1. CsCl-type PdCa (Pm-3m): SCAN Poisson's ratio (Hill average) 0.386, longitudinal speed of sound in a polycrystal 4.079 km/s, transverse speed of sound in a polycrystal 1.759 km/s, elastic Debye temperature 213.2 K
2. Tl2Te5 (I4/m): DFT-PBEsol (remark: doubtful) Poisson's ratio (Hill average) 0.258, transverse speed of sound in a polycrystal 1.214 km/s, elastic Debye temperature 124.6 K
3. GeSi7 (P-43m): GFN1-xTB (tight binding) Poisson's ratio (Hill average) 0.270, Vickers hardness (empirical estimate) 6.724 GPa, longitudinal speed of sound in a polycrystal 7.508 km/s, transverse speed of sound in a polycrystal 4.214 km/s, elastic Debye temperature 496.1 K
4. CdZn3Te4 (P-43m): DFT (LDA) Poisson's ratio (Hill average) 0.334, longitudinal speed of sound in a polycrystal 3.683 km/s, transverse speed of sound in a polycrystal 1.840 km/s, elastic Debye temperature 199.8 K
5. Ag7Li (Fm-3m): DFT (LDA) Poisson's ratio (Hill average) 0.350, longitudinal speed of sound in a polycrystal 4.150 km/s, transverse speed of sound in a polycrystal 1.991 km/s, elastic Debye temperature 266.0 K
6. L12 AgCu3: DFT-PBEsol Poisson's ratio (Hill average) 0.348, longitudinal speed of sound in a polycrystal 4.737 km/s, transverse speed of sound in a polycrystal 2.285 km/s, elastic Debye temperature 327.5 K
7. half-Heusler lithium zinc phosphide: DFT-PBE Poisson's ratio (Hill average) 0.188, longitudinal speed of sound in a polycrystal 6.064 km/s, transverse speed of sound in a polycrystal 3.758 km/s, elastic Debye temperature 490.5 K
8. rocksalt cesium hydride: DFT-r2SCAN Poisson's ratio (Hill average) 0.226, longitudinal speed of sound in a polycrystal 2.347 km/s, transverse speed of sound in a polycrystal 1.397 km/s, elastic Debye temperature 144.1 K
9. rocksalt cesium iodide: DFT-r2SCAN Poisson's ratio (Hill average) 0.301; vs measured: CsI (CsCl type, Pm-3m): Poisson's ratio 0.258 (298 K, Hill average of measured single-crystal constants, ultrasonic pulse)
10. CdLa2S4 (Fd-3m): DFT-PBE Poisson's ratio (Hill average) 0.345, longitudinal speed of sound in a polycrystal 4.291 km/s, transverse speed of sound in a polycrystal 2.088 km/s, elastic Debye temperature 226.9 K
11. cubic scandium nitride: PBE+SOC Poisson's ratio (Hill average) 0.190, longitudinal speed of sound in a polycrystal 9.780 km/s, transverse speed of sound in a polycrystal 6.050 km/s, elastic Debye temperature 880.6 K; vs measured: Debye temperature 721 K
12. Ga3InAs4 (P-43m): PBEsol+D3 Poisson's ratio (Hill average) 0.274, Vickers hardness (empirical estimate) 5.641 GPa, longitudinal speed of sound in a polycrystal 4.709 km/s, transverse speed of sound in a polycrystal 2.629 km/s, elastic Debye temperature 302.3 K
13. tungsten monoxide (WO) (Pm-3m): DFT-r2SCAN Poisson's ratio (Hill average) 0.337, longitudinal speed of sound in a polycrystal 5.824 km/s, transverse speed of sound in a polycrystal 2.886 km/s, elastic Debye temperature 425.7 K
14. aluminum nitride (AlN) (Fm-3m): DFT (LDA) Poisson's ratio (Hill average) 0.152, longitudinal speed of sound in a polycrystal 11.80 km/s, transverse speed of sound in a polycrystal 7.564 km/s, elastic Debye temperature 1236 K; vs measured: AlN (P63mc): transverse speed of sound 6.4 km/s (from the single-crystal elastic constants), Debye temperature 950 K; AlN (hexagonal, P63mc): Poisson's ratio 0.25 (ceramic); AlN (wurtzite, P63mc): longitudinal speed of sound 10127 m/s
15. cubic aluminum phosphide: DFT (LDA) Poisson's ratio (Hill average) 0.276, Vickers hardness (empirical estimate) 7.166 GPa, longitudinal speed of sound in a polycrystal 7.990 km/s, transverse speed of sound in a polycrystal 4.446 km/s, elastic Debye temperature 542.7 K; vs measured: microindentation hardness 5.5 GPa, Debye temperature 687 K (300 K)
16. diamond cubic Si (Fd-3m), at 1.5 GPa: GFN1-xTB (tight binding) Poisson's ratio (Hill average) 0.284, longitudinal speed of sound in a polycrystal 8.544 km/s, transverse speed of sound in a polycrystal 4.694 km/s, elastic Debye temperature 559.2 K; vs measured: Si (Fd-3m) at ambient pressure: Poisson's ratio 0.23 (substrate), longitudinal speed of sound 9 km/s (anisotropic), transverse speed of sound 5.34 km/s; Si (diamond, Fd-3m) at ambient pressure: Debye temperature 645 K (300 K)
17. galena (lead(II) sulfide): DFT-PBEsol Poisson's ratio (Hill average) 0.266, longitudinal speed of sound in a polycrystal 3.669 km/s, transverse speed of sound in a polycrystal 2.070 km/s, elastic Debye temperature 232.5 K; vs measured: Poisson's ratio 0.267 (treated as isotropic solid), longitudinal speed of sound 3.65 km/s (from the elastic moduli and density), transverse speed of sound 1910 m/s (NaCl type), Debye temperature 227 K (cubic, single crystal)
18. Al4SbAs3 (P-43m): PW91 Poisson's ratio (Hill average) 0.254, Vickers hardness (empirical estimate) 5.547 GPa, longitudinal speed of sound in a polycrystal 5.438 km/s, transverse speed of sound in a polycrystal 3.122 km/s, elastic Debye temperature 352.9 K
19. carbon (C) (Fd-3m): DFT (LDA) Poisson's ratio (Hill average) 0.074, Vickers hardness (empirical estimate) 83.15 GPa, longitudinal speed of sound in a polycrystal 18.20 km/s, transverse speed of sound in a polycrystal 12.34 km/s, elastic Debye temperature 2268 K; vs measured: Poisson's ratio 0.07 (diamond, indenter), Knoop hardness 7000 kgf/mm², or 68.65 GPa (diamond, natural), longitudinal speed of sound 18000 m/s (diamond), transverse speed of sound 12300 m/s (diamond), Debye temperature 2230 K (diamond)
20. rock-salt LiBr (Fm-3m): PBE+D3(BJ) Poisson's ratio (Hill average) 0.205, longitudinal speed of sound in a polycrystal 4.191 km/s, transverse speed of sound in a polycrystal 2.554 km/s, elastic Debye temperature 310.5 K; vs measured: Poisson's ratio 0.256 (298 K, isotropic value quoted from compiled elastic data), longitudinal speed of sound 3.622 km/s (NaCl structure, polycrystal, derived from elastic constants and density, VRH average), transverse speed of sound 2.083 km/s (rock salt, 295 K, Hill average of single-crystal elastic constants, ultrasonic pulse), Debye temperature 246.8 K (NaCl structure, from elastic constants)
21. cubic zirconium dioxide (Fm-3m): AM05 Poisson's ratio (Hill average) 0.307, longitudinal speed of sound in a polycrystal 7.956 km/s, transverse speed of sound in a polycrystal 4.199 km/s, elastic Debye temperature 631.8 K; vs measured: Poisson's ratio 0.31 (cubic, 298 K); ZrO2 (phase not stated): longitudinal speed of sound 7020 m/s (ceramic, sample density 5.70 g/cm3), transverse speed of sound 3660 m/s (ceramic, sample density 5.70 g/cm3)
22. Heusler AlRu2Ta (Fm-3m): r2SCAN+rVV10 Poisson's ratio (Hill average) 0.260, longitudinal speed of sound in a polycrystal 6.311 km/s, transverse speed of sound in a polycrystal 3.596 km/s, elastic Debye temperature 488.2 K
23. rocksalt scandium phosphide: DFT-PBE Poisson's ratio (Hill average) 0.231, longitudinal speed of sound in a polycrystal 7.382 km/s, transverse speed of sound in a polycrystal 4.366 km/s, elastic Debye temperature 541.8 K
24. cubic perovskite NbSrO3 (Pm-3m): DFT-PBEsol Poisson's ratio (Hill average) 0.302, longitudinal speed of sound in a polycrystal 7.193 km/s, transverse speed of sound in a polycrystal 3.832 km/s, elastic Debye temperature 543.2 K